Calculated properties

Experimentally, unstrained PtGe (Pnma) has a volume of 16.08 Å³/atom (diffraction). Within PET-OMAD-S (machine-learned potential), MnP-type PtGe (-2% [010] uniaxial strain) is found to have a volume per atom of 16.1 Å³/atom. In2AlGaO6 (P-6m2, no. 187) was studied in SevenNet-0 (machine-learned potential), where its volume per atom equals 11.6 Å³/atom. Within rev-vdW-DF2, AlBN2 (P-3m1, no. 164) is found to have a formation energy from the elements of -0.53 eV/atom. InAlO3 (R-3c, no. 167) was studied in r2SCAN, where its volume per atom equals 9.9 Å³/atom. La3Ir8Ag (R3m, no. 160) was studied in r²SCAN+D3(BJ)+SOC (remark: doubtful: it includes the strain energy of another functional's geometry), where its formation energy from the elements equals -0.53 eV/atom. Within rVV10, Pt2Re2SeTe7 (P3m1) is found to have a formation energy from the elements of 0.09 eV/atom. LaCo2As2 (I4/mmm) was studied in PBEsol, where its formation energy from the elements equals -0.79 eV/atom. When unstrained Sr4Bi3 (I-43d) is measured, the volume is 36.81 Å³/atom (diffraction). Within PBEsol, Sr4Bi3 (I-43d) (+1.2% uniaxial strain along [111]) is found to have a volume per atom of 36.3 Å³/atom.